Computed values

Crystal & Symmetry & System & Method & Remark & Result & expt. \\
\hline
LaYO₃ & R32, rhombohedral & - & vdW-DF-C09 & - & calculated maximum gap around the Fermi energy 3.828 eV; calculated E_LUMO − E_HOMO 3.828 eV & - \\
RbLuSe₂ & R-3m, rhombohedral & Cs_Rb, site fraction 1/7 & HSEsol & - & calculated maximum gap around the Fermi energy 2.859 eV; calculated E_LUMO − E_HOMO 2.859 eV & - \\
GaP & R-3m, rhombohedral & neutral Pᵢ, cell size N_atoms = 28 & hybrid DFT (HSE06) & - & calculated maximum gap around the Fermi energy 0.237 eV; calculated E_LUMO − E_HOMO 0.237 eV; total spin moment ms of the cell 1 μ_B; maximum local spin moment 0.170 μ_B & undoped GaP (phase not stated): band gap 2.25 eV (300 K, thermal band gap) \\
In₃GaTeSe₃ & P3m1, trigonal & neutral In_Ga, cell size N_atoms = 32 & HSE06@PBE & - & calculated maximum gap around the Fermi energy 0.887 eV; calculated E_LUMO − E_HOMO 0.887 eV & - \\
SiO₂ & Ima2, orthorhombic & neutral Vac_Si, cell size N_atoms = 36 & HSE06@PBE & - & calculated maximum gap around the Fermi energy 3.511 eV; calculated E_LUMO − E_HOMO 0.982 eV; total spin moment ms of the cell 4 μ_B; maximum local spin moment 0.559 μ_B & undoped SiO2 (phase not stated): band gap 9.0 eV (300 K) \\
InGa₃SeS₃ & P3m1, trigonal & I_Se, site fraction 1/4 & DFT-LDA & doubtful & calculated maximum gap around the Fermi energy 0.787 eV & - \\
wurtzite AlN & - & neutral Vac_N, cell size N_atoms = 48 & HSE06@PBE & - & calculated maximum gap around the Fermi energy 3.120 eV; calculated E_LUMO − E_HOMO 0.863 eV; total spin moment ms of the cell 1 μ_B; maximum local spin moment 0.110 μ_B & undoped AlN (P63mc): band gap 5.9 eV \\
Al3GaO6 & R3 & Zn substituting for Ga, 1 in 4 & r2SCAN0 & - & calculated maximum gap around the Fermi energy 6.721 eV; calculated E_LUMO − E_HOMO 0.000 eV; total spin moment ms of the cell 1 μ_B; maximum local spin moment 0.120 μ_B & Al3GaO6 (alloy, R-3c): band gap 7.88 eV (film, XPS energy-loss onset) \\